Simulation summary

Crystal, Symmetry, System, experiment, Functional, Remark, Net moment [μB per atom]
O3-NaCrO2, R-3m, -2% uniaxial strain along [1-100], -, LDA, not the ground state, 0.8
RuCo, R-3m, +5.4% shear strain between [11-20] and [1-100], -, r²SCAN, not the ground state, 1.1
W2RuFe3, Ama2, +1% biaxial strain in the (010) plane, -, WC, doubtful, 0.3
YCo3, R-3m, -, "saturation moment per atom 0.38 μB (crystalline, average Co moment)", r²SCAN, -, 1.0
NiBi2PbO6, R3, -, -, r²SCAN, -, 0.2
CsCl-type GdAg, Pm-3m, -, -, PW91, -, 3.6
ordered MnS0.5Te0.5, P3m1, -, -, SCAN, -, 0.0
CoVS2Br2, -, "freestanding sheet, +1.5% biaxial strain in its plane", -, LDA, -, 0.3
Co2Ag2AlAs, P3m1, +4.5% uniaxial strain along [0001], -, rSCAN, doubtful, 0.4
MnGeSSe, Pmn21, -, -, LDA, -, 1.2
Cr2S3, R-3, +0.8% uniaxial strain along [0001], -, LDA, -, 0.0
Mn2CoCuSb2, P-4m2, +3% biaxial strain in the (100) plane, -, revPBE, -, 1.3
La2CrGa10, I4/mmm, -, -, PBE, -, 0.2
YMn6Sn6, P6/mmm, "+2.4% uniaxial strain along [0001], other dimensions held", -, PW91, -, 1.0
Co2FeSi, Fm-3m, -, "saturation moment per atom 1.492 μB (L2_1 Heusler, 5 K, SQUID magnetometry)", PBEsol, -, 1.4
Rb2VMo3O12, C2, -, -, r²SCAN, -, 0.1
Ag2PtNi, P3m1, -, -, SCAN, -, 0.3
Mn3Ge, P63/mmc, -, "Mn3Ge (D0_22, I4/mmm): saturation moment per atom 0.23 μB (298 K, composition Mn3.4Ge)", LDA, -, 1.0
FeNi5, P-3m1, -2.4% uniaxial strain along [0001], -, PBE, -, 0.9
La2FeCoO6, P-1, -, -, PBE+U, -, 0.7
BaNi2B2O6, I4/mcm, -, -, r²SCAN, -, 0.0
LaYCo4P4, C2/m, -2% biaxial strain in the (001) plane, -, PBE, -, 0.3
L11 CoPt, -, spins ferromagnetic, "CoPt (L1_0, P4/mmm): saturation moment per atom 0.95 μB (sample only partially ordered, neutron diffraction)", PBEsol, -, 1.0
Li4CuMnO4, P2/m, -, -, r2SCAN+rVV10, -, 0.4